| Compound | Symmetry | Functional | Result | measured |
|---|---|---|---|---|
| Gd₂Th₂UO₁₀ | Immm, no. 71 | HSE06 | theoretical least direct gap 3.04 eV | - |
| AgGeH₂SI₃ | Cc, no. 9 | HSE06 | theoretical least direct gap 2.30 eV; density 3.80 g/cm³; energy above competing phases 15 meV/atom | - |
| K₂PdS | Cmcm, no. 63 | r2SCANh | theoretical least direct gap 1.27 eV; density 3.63 g/cm³; energy above competing phases 25 meV/atom | - |
| Zn₅In₄Ga₄S₁₇ | I4̄, no. 82 | HSE06 | theoretical least direct gap 2.90 eV; theoretical band gap with spin-orbit coupling 2.88 eV | - |
| Cs₂Rb₃Sr₂Ta₂O₈F₃ | P1̄, no. 2 | HSE06 | theoretical least direct gap 5.03 eV | - |
| CsSnCl3 | Pnma | HSE06 | theoretical least direct gap 1.82 eV; theoretical band gap with spin-orbit coupling 1.49 eV; density 3.42 g/cm³; energy above competing phases 22 meV/atom | CsSnCl3 (cubic perovskite, Pm-3m): band gap 2.83 eV (powder, 300 K, UV-visible diffuse reflectance); CsSnCl3 (monoclinic, P21/c): density 3.45 g/cm³ (single crystal, directly measured density); CsSnCl3 (phase not stated): band gap 2.8 eV |
| MgGa2Se4 | R-3m | HSE06+D3 | theoretical least direct gap 1.37 eV; theoretical band gap with spin-orbit coupling 1.23 eV; density 4.92 g/cm³; energy above competing phases 9 meV/atom | band gap 2.2 eV (290 K, optical absorption) |
| GdLuScH₃O₃ | Imm2, no. 44 | r2SCAN | theoretical least direct gap 3.43 eV | - |
| ThOs₄Sb₁₂ | Im3̄, no. 204 | HSE06 | theoretical least direct gap 1.13 eV; theoretical band gap with spin-orbit coupling 0.67 eV | - |
| Sr₆HfO₈ | Fm3̄m, no. 225 | r2SCAN | theoretical least direct gap 4.14 eV | - |
| AgInW2O8 | P2/c | HSE06 | theoretical least direct gap 3.94 eV; theoretical band gap with spin-orbit coupling 3.78 eV; density 7.78 g/cm³; energy above competing phases 7 meV/atom | AgInW2O8 (P2/c): band gap 3.12 eV (nanostructure, UV-vis diffuse reflectance) |
| B₂AsP | P3m1, no. 156 | HSE06 | theoretical least direct gap 3.06 eV; theoretical band gap with spin-orbit coupling 1.41 eV | - |